DFT results

With r2SCAN, we obtain for MnPb2O4 (P42/mbc, No. 135) a volume per atom of 15.4 Å³/atom. In the lab, MnPb2O4 (P-421c) shows a volume of 14.98 Å³/atom (diffraction). With PBE, we obtain for Ga2InOs (P42/mnm, No. 136) a volume per atom of 19.7 Å³/atom.